DFT results

We ran DFT (PBE) on rhombohedral indium aluminum oxide InAl3O6 [No. 146] and found that its average volume per atom is 10 Å³/atom.
When orthorhombic NbTiSiGe [No. 47] (at 10 GPa) is calculated with DFT (PBE), the average volume per atom is 15 Å³/atom.
When orthorhombic titanium niobium germanide TiNbGe4 [No. 22] (-3% biaxial strain in the (001) plane) is calculated with DFT (PBEsol), the average volume per atom is 15 Å³/atom.
We ran DFT (PBE) on rhombohedral GeSi4C5 [No. 160] (+1.5% biaxial strain in the (0001) plane) and found that its average volume per atom is 11 Å³/atom.
We ran MACE-MPA-0 (machine-learned potential) on orthorhombic niobium ruthenium oxide NbRu3O8 [No. 65] and found that its average volume per atom is 11 Å³/atom.
When cubic TiTaRuCu intermetallic [No. 216] is calculated with MACE-MPA-0 (machine-learned potential), the average volume per atom is 15 Å³/atom.
In the lab, unstrained C (Fd-3m) shows a volume of 5.67 Å³/atom (313 K, diffraction). We ran PET-OMat-S (machine-learned potential) on 4H diamond (carbon) [No. 194] (+1.6% uniaxial strain along [0001]) and found that its average volume per atom is 6 Å³/atom.
We ran PET-OMat-S+D3(BJ) (machine-learned potential) on WMoSe2Te2 [P3m1] (at 3 GPa) and found that its average volume per atom is 21 Å³/atom.
We ran DFT (PBE) on monoclinic Al6N5P [No. 8] and found that its average volume per atom is 12 Å³/atom.
When orthorhombic InGa2PSb2 [No. 44] is calculated with SevenNet-0 (machine-learned potential), the average volume per atom is 29 Å³/atom.
We ran MACE-MPA-0+D3(BJ) (machine-learned potential) on rhombohedral lead bismuth zirconium oxide PbBi2ZrO6 [No. 146] and found that its average volume per atom is 16 Å³/atom.
When monoclinic magnesium zinc aluminum oxide MgZnAl4O8 [No. 8] (+1.5% biaxial strain in the (001) plane) is calculated with rigid-ion Morse (force field), the average volume per atom is 10 Å³/atom.
When tetragonal tantalum vanadium sulfide TaVS5 [No. 107] (at 3 GPa) is calculated with DFT-LDA, the average volume per atom is 28 Å³/atom.
We ran GFN1-xTB (tight binding) on triclinic InGa3Al2P2As4 [No. 1] and found that its average volume per atom is 23 Å³/atom.
When unstrained VPt3 (I4/mmm) is measured, the volume is 14.58 Å³/atom (diffraction). We ran DFT (PBEsol) on TiAl3-type VPt3 (-1% uniaxial strain along [110]) and found that its average volume per atom is 14 Å³/atom.
We ran PET-OMAD-S+D3(BJ) (machine-learned potential) on orthorhombic HfSi2O6 [No. 21] and found that its average volume per atom is 17 Å³/atom.
We ran r2SCAN meta-GGA on KNaNb2O6 [R3] and found that its average volume per atom is 13 Å³/atom.
In experiments on MnTe (P63/mmc) at ambient pressure, the volume is 25.70 Å³/atom (300 K, diffraction). We ran DFT (PBEsol) on tetragonal manganese telluride (MnTe) [No. 119] (at 1.5 GPa) and found that its average volume per atom is 28 Å³/atom.
Measurements on LiAg2In (Fm-3m) find a volume of 17.72 Å³/atom (diffraction). When Heusler LiAg2In [Fm-3m] is calculated with PET-OMat-S (machine-learned potential), the average volume per atom is 18 Å³/atom.
When orthorhombic gallium vanadate (GaVO4) [No. 26] (-1% biaxial strain in the (001) plane) is calculated with DFT (PBE), the average volume per atom is 11 Å³/atom.
When tetragonal Fe13Co3 intermetallic [No. 123] is calculated with r2SCAN meta-GGA, the average volume per atom is 12 Å³/atom.
We ran DFT (PBE) on trigonal Mg4GeSiO8 [No. 156] and found that its average volume per atom is 11 Å³/atom.
Experimentally, FeB4 (Pnnm) at ambient pressure has a volume of 7.28 Å³/atom (diffraction). When orthorhombic iron tetraboride (at 5 GPa) is calculated with RPBE, the average volume per atom is 7 Å³/atom.
We ran PET-OMAD-S+D3(BJ) (machine-learned potential) on trigonal Bi6Te5Se [No. 156] (-3% biaxial strain in the (0001) plane) and found that its average volume per atom is 30 Å³/atom.
When rhombohedral manganese iron cadmium germanide Mn2Fe4CdGe [No. 166] is calculated with MACE-MPA-0 (machine-learned potential), the average volume per atom is 13 Å³/atom.
When orthorhombic GeSi11 [No. 25] (+1% uniaxial strain along [010]) is calculated with Tersoff (force field), the average volume per atom is 20 Å³/atom.
In experiments on unstrained Na2ZnBr4 (Pnma), the volume is 29.81 Å³/atom (diffraction). When orthorhombic sodium zinc bromide Na2ZnBr4 [No. 62] (+0.8% biaxial strain in the (001) plane) is calculated with DFT (PBEsol), the average volume per atom is 30 Å³/atom.
We ran PET-OMat-S+D3(BJ) (machine-learned potential) on tetragonal Cs4NaLiSb2Cl12 [No. 139] (-2% uniaxial strain along [001]) and found that its average volume per atom is 30 Å³/atom.
We ran MACE-MPA-0 (machine-learned potential) on trigonal PtNiAl3 intermetallic [No. 156] (-1.6% uniaxial strain along [1-100]) and found that its average volume per atom is 15 Å³/atom.
We ran DFT (PBE) on orthorhombic barium magnesium zirconium oxide Ba4MgZr5O15 [No. 65] and found that its average volume per atom is 15 Å³/atom.
In experiments on BaTiO3 (Pm-3m) at ambient pressure, the volume is 12.89 Å³/atom (diffraction). When cubic barium titanate (at 4 GPa, started as Pm-3m) is calculated with SevenNet-0 (machine-learned potential), the average volume per atom is 13 Å³/atom.
When SiSn [Imm2] is calculated with GFN1-xTB (tight binding), the average volume per atom is 29 Å³/atom.